SrMgC2O6 (R-3), -2% biaxial strain in the (0001) plane | SevenNet-l3i5 (machine-learned potential) | mean atomic volume: 12 A^3/atom
baddeleyite-type hafnium(IV) oxide, shear strain of +4.5% between the [100] and [010] directions | HSE06 | calculated direct band gap: 5.757 eV; vs lab value: unstrained HfO2 (monoclinic, P21/c): smallest direct gap 5.61 eV (powder, 300 K, diffuse reflectance)